With PBE+D3(BJ), we obtain for tolbachite (Cl₂Cu) an E_form of -0.55 eV per atom. Experimentally, it has a formation enthalpy of -220.1 kJ/mol (298 K). With PBE+D3(BJ), we obtain for Cl₃Zr (space group P6₃/mcm) (-1.2% biaxial strain in the (10-10) plane) an energy difference ΔE with respect to the unstrained lattice of 1.908 meV atom⁻¹ and an average in-plane normal stress (+ tensile, − compressive) of -0.787 GPa. Calculations on Sc4IrCuAl2 (space group R-3m) (+0.5% biaxial strain in the (0001) plane) with PBE yield a unit-cell parameter a of 4.713 Å, a unit-cell parameter c of 22.90 Å, a ρ of 5.537 g/cm³, an average nearest-neighbour interatomic distance of 2.856 Å, a minimum first-shell distance around Sc of 2.835 Å and a distance from scandium to the furthest atom in its first coordination sphere of 2.895 Å. With PW91, we obtain for Al₄As₂Ga₃P₅ (space group R3m) an E_form of -0.54 eV per atom. Calculations on Ni2TlSe2 (space group I4/mmm) with LDA yield an average volume per atom of 18.6 A^3/atom. When it is measured, the volume is 20.04 Å³/atom (diffraction). Calculations on Al₃GaIn₂N₆ (space group P3m1) (at 10 GPa) with PBEsol yield an orientationally averaged effective hole mass (harmonic average) of 0.683 m_e. Calculations on TaNbS5 (space group Pmm2) with PBE yield a me* of 1.01 m_e. With PBEsol, we obtain for a 2D slab of CdO₄Sn₃ (+1% uniaxial strain in its plane, at right angles to a shortest lattice vector) (remark: doubtful) an electron affinity χ of 2.74 eV.